Calculated properties

Calculations on Cu2NiSn (Amm2) (-2% biaxial strain in the (001) plane) with DFT-PBEsol yield a volume of 13.1 Å³ per atom. Experimentally, unstrained Cu2NiSn (Fm-3m) has a volume of 13.26 Å³/atom (diffraction).

With DFT (r2SCAN), we obtain for L10 CoNi (P4/mmm) a bulk modulus of 223 GPa.

With revPBE, we obtain for NiAs-type MgTe (P63/mmc) (+2% biaxial strain in the (10-10) plane) a lowest optical phonon at the zone centre (negative if imaginary) of 81.14 cm⁻¹, a mean electronic relative permittivity of 8.866 and a long-wavelength refractive index (mean over directions) of 2.978.

With PET-MAD-S 1.6 (machine-learned potential), we obtain for cubic ZrNF (F-43m, No. 216) a longitudinal speed of sound in a polycrystal of 7.039 km/s, a transverse speed of sound in a polycrystal of 3.169 km/s and an elastic Debye temperature of 470.9 K.

With PET-OMat-S (machine-learned potential), we obtain for monoclinic Ni2GeSi (P21, No. 4) (+1% biaxial strain in the (001) plane) a volume of 12.4 Å³ per atom.

Calculations on Co4GaGe3 (R3) (-2% biaxial strain in the (11-20) plane) with CHGNet 0.3.0 (machine-learned potential) yield a volume of 12.3 Å³ per atom.

With DFT-PBEsol, we obtain for trigonal MgZnSe2 (P3m1, No. 156) a calculated smallest direct gap of 1.435 eV.

Calculations on rock-salt BaS (Fm-3m, No. 225) with DFT-PBEsol yield a formation energy of -2.14 eV per atom. Experiment gives it a formation enthalpy of -443.5 kJ/mol (NaCl type, 298 K).